First-principles data

Compound & Space group & Case & expt. & Theory & Remark & Average volume per atom [Å³ per atom] \\
\hline
CdMg₃S₃Te & R3m, rhombohedral & - & - & DFT-LDA & - & 25.2 \\
BeCdTe₄Zn₂ & R3m, rhombohedral & - & - & SevenNet-0 (machine-learned potential) & - & 29.3 \\
K2NiF4-type Ba₂O₄Sn & - & -1% uniaxial strain parallel to [001] & unstrained Ba2O4Sn (I4/mmm): volume = 16.17 Å³/atom (diffraction) & PET-OMAD-S (machine-learned potential) & - & 16.2 \\
CuC2NH2Br & P-1 & - & volume = 13.89 Å³/atom (120 K, diffraction) & rVV10 & - & 13.6 \\
GaIn₃ & I4/mmm, tetragonal & - & - & PET-OMat-S (machine-learned potential) & - & 25.1 \\
AgInO₄Zn₂ & I4̄2m, tetragonal & -3% uniaxial strain parallel to [110] & - & HSE06 hybrid DFT & - & 13.8 \\
CuLaOS & P4/nmm, tetragonal & - & volume = 17.00 Å³/atom (diffraction) & DFT-LDA & - & 15.8 \\
BTi₂ & R3̄m, rhombohedral & - & - & PET-OMat-S (machine-learned potential) & - & 14.3 \\
Co₄Ga₃Mn & R3̄m, rhombohedral & ε_biax = -3.6% in the (0001) plane & - & HISS & doubtful & 13.2 \\
Mn2FeGe & P4/mmm & - & - & vdW-DF-cx & - & 11.8 \\
AuPt & R3̄m, rhombohedral & - & - & MS2 & - & 15.8 \\
AsPtSr & I4₁md, tetragonal & - & - & r2SCAN meta-GGA & - & 23.2 \\
rhombohedral MoS₂ & - & external pressure of 4 GPa & MoS2 (R3m) at ambient pressure: volume = 17.73 Å³/atom (diffraction) & vdW-DF-cx & - & 16.5 \\
cubic MgO₂ & - & +1.5% uniaxial strain parallel to [001] & - & WC & - & 9.7 \\
Ga2SeS & R3m & - & - & rev-vdW-DF2 & - & 23.2 \\
Si₇Sn & P3m1, trigonal & ε_biax = +3.6% in the (0001) plane & - & PET-MAD-S 1.6 (machine-learned potential) & - & 23.1 \\
4H-CSi & - & external pressure of 5 GPa & CSi (R3m) at ambient pressure: volume = 10.34 Å³/atom (diffraction) & MEAM (force field) & - & 10.1 \\
AlB₂GaSb₄ & Amm2, orthorhombic & - & - & DFT-LDA & - & 22.3 \\
AsGe₂P & I4₁md, tetragonal & - & - & DFT-LDA & - & 18.3 \\
AsGa₃In₂P₄ & R3m, rhombohedral & - & - & GFN1-xTB (tight binding) & - & 23.9 \\
Ga₄Sr & I4/mmm, tetragonal & - & volume = 21.19 Å³/atom (diffraction) & HSE06 hybrid DFT & - & 21.4 \\
PbAg2SiSTe3 & Cm & - & - & r2SCANh+SOC & - & 29.8 \\
CoHfZn & Cmcm, orthorhombic & +1.5% uniaxial strain parallel to [100] & - & r2SCAN+SOC & - & 14.9 \\
IrRhSb₂Ti₂ & P4̄m2, tetragonal & - & - & DFT-LDA & - & 18.4 \\
AlB₂Ga₂P₅ & Cm, monoclinic & - & - & B3LYP & - & 17.1 \\
GeMgO₆Sc₂ & P3̄m1, trigonal & - & - & rigid-ion Morse (force field) & - & 12.3 \\
Al₃NP₂ & Imm2, orthorhombic & external pressure of 5 GPa & - & vdW-DF2 & - & 16.6 \\
Ge₃Si₂Sn & P3m1, trigonal & ε_biax = -1.5% in the (0001) plane & - & MS0 & - & 23.0 \\
HfO2 & Pca21 & - & HfO2 (P21/c): volume = 11.53 Å³/atom (diffraction) & DFT (PBEsol) & - & 11.0 \\
Cl₂GeI₂Pb & P1̄, triclinic & - & - & rVV10 & - & 34.1 \\
BrClO₂Sr₂Zn & I4mm, tetragonal & - & - & DFT (PBEsol) & - & 18.6 \\
Y2NO & C2/m & - & - & BEEF-vdW & - & 14.5 \\